We ran MACE-MPA-0 (machine-learned potential) on CeSrH6 (R-3m) (remark: without LO-TO splitting) and found that its highest-frequency Γ mode without LO–TO splitting is 1171 cm^-1.
We ran PET-MAD-S 1.6 (machine-learned potential) on VTa2C3 (Immm) and found that its mean atomic volume is 10.4 Å^3/atom.
When Ba2PTaO6 (P4/mmm) is calculated with DFT (LDA) (remark: without LO-TO splitting), the highest-frequency Γ mode without LO–TO splitting is 647 cm^-1.
We ran WC on magnesium tin nitride (P3m1) (-1.6% (11-20) biaxial strain) and found that its E(ε) − E(0) is 4.631 meV atom⁻¹ and its ⟨σ∥⟩ (tension positive) is -3.214 GPa.
When Cu2AuBr3 (P3m1) is calculated with DFT (LDA), the E_f is -0.32 eV/atom.
When Cr3NiO6 (R3) is calculated with CHGNet 0.3.0 (machine-learned potential) (remark: not the ground state), the Hill shear modulus is 54.48 GPa, the Hill-averaged Young's modulus is 144.3 GPa, the elastic tensor component C11 is 218.6 GPa, the elastic tensor component C12 is 118.0 GPa, the elastic tensor component C13 is 103.0 GPa and the elastic tensor component C33 is 167.3 GPa.
When TiGe3O8 (Immm) is calculated with DFT (r2SCAN), the E_f is -2.17 eV/atom.
When Cu2CsI3 (Cmcm) is calculated with DFT-PBE, the hole effective mass (harmonic mean over directions) is 1.381 m₀.
When ordered Ga0.5Al1.5Se3 (Cm) is calculated with SevenNet-0 (machine-learned potential), the min. optical phonon freq. at Γ (imag. as negative) is 46.85 cm^-1.
We ran DFT-PBE on Ta2HfTiO8 (Immm) (remark: doubtful: it includes the strain energy of another functional's geometry) and found that its E_f is -2.89 eV/atom.
We ran MACE-MPA-0 (machine-learned potential) on SnGe2SeTe2 (Imm2) (+1.2% (001) biaxial strain) and found that its mean atomic volume is 28.8 Å^3/atom.
When manganese disulphide (Pnma) (+1.6% (001) biaxial strain) is calculated with DFT-PBEsol, the longest S bond length in the first coordination shell is 2.324 Å and the lattice strain perpendicular to the (001) planes is -1.448 %.
When AlMgB2C2 (Pmm2) is calculated with revTPSS, the mean atomic volume is 10.6 Å^3/atom.
We ran CHGNet 0.3.0 (machine-learned potential) on W3Mo2Si10 (Fmmm) (+3.6% shear strain between [100] and [001]) and found that its E(ε) − E(0) is 0.610 meV atom⁻¹ and its σ_shear is 0.458 GPa.
When Sn2SiGe3 (P3m1) is calculated with DFT (r2SCAN), the mean atomic volume is 26.2 Å^3/atom.
We ran DFT-PBEsol on iron orthovanadate (Cmmm) and found that its mean atomic volume is 9.1 Å^3/atom. Experiment gives FeVO4 (Cmcm) a volume of 11.86 Å³/atom (diffraction).
When quartz (silicon(IV) oxide) (P3121) (+3% (11-20) biaxial strain) is calculated with HSE03, the computed lowest direct bandgap is 7.160 eV. In the lab, unstrained SiO2 (P42/mnm) shows an optical gap of 8.75 eV (single crystal, 290 K, optical absorption threshold).
When VRuO4 (Cmmm) (lattice fixed to that of RuNbO4) is calculated with DFT (LDA), the magnetic moment is 0.05 μB/atom.
We ran DFT-PBE on HgCuAs (P4/nmm) (at 1.5 GPa) and found that its electronic DOS in a window of about ±0.2 eV centered on the Fermi energy is 0.339 states/eV per atom.
We ran rSCAN on elemental gallium-I and found that its electronic DOS in a window of about ±0.2 eV centered on the Fermi energy is 0.201 states/eV per atom.
When TaNbN2 (Pmm2) (at 10 GPa) is calculated with DFT (LDA), the mean atomic volume is 10.2 Å^3/atom.
When MoW2Si6 (Fmmm) (+1.6% strain along [010], no Poisson relaxation) is calculated with DFT-PBE (remark: doubtful), the electronic DOS in a window of about ±0.2 eV centered on the Fermi energy is 0.102 states/eV per atom.
We ran DFT-PBEsol on copper(I) gallium oxide (R3m) (remark: without LO-TO splitting) and found that its highest-frequency Γ mode without LO–TO splitting is 552 cm^-1. In experiments on CuGaO2 (rhombohedral delafossite, R-3m), the highest zone-centre phonon is 729 cm⁻¹ (Raman spectroscopy).
When FeMnLa2O6 (Fm-3m) is calculated with DFT (r2SCAN) (remark: doubtful: it includes the strain energy of another functional's geometry), the E_f is -2.89 eV/atom.
We ran MACE-MPA-0 (machine-learned potential) on Lu2Ge2O5 (P-3m1) (remark: doubtful: it includes the strain energy of another functional's geometry) and found that its E_f is -2.34 eV/atom.
We ran GW (G0W0@PBEsol) on KO3Br (R3m) (+2.4% uniaxial strain along [1-100]) and found that its computed bandgap energy is 6.64 eV.
We ran PBE+D3(BJ) on PbCdCs2Br6 (Fm-3m) (+1% (001) biaxial strain) and found that its mean atomic volume is 38.4 Å^3/atom.
We ran RPBE on ZnHgFeCr (P4mm) (remark: not the ground state; doubtful: it relaxed to a cell whose proportions differ from the given one's by over 8%) and found that its mean atomic volume is 16.4 Å^3/atom.
We ran DFT (LDA) on GeS (R3m) (-3% biaxial strain in the (0001) plane) and found that its mean atomic volume is 18.1 Å^3/atom. In experiments on unstrained GeS (Pnma), the volume is 20.48 Å³/atom (diffraction).
When Ti6ZrN7 (C2/m) (-0.75% (001) biaxial strain) is calculated with DFT-PBEsol, the mean atomic volume is 9.6 Å^3/atom.
When GeSi13 (R3m) is calculated with GFN1-xTB (tight binding), the mean atomic volume is 22.1 Å^3/atom.
When In5BN6 (Cm) is calculated with SevenNet-l3i5 (machine-learned potential), the E_f is 0.04 eV/atom.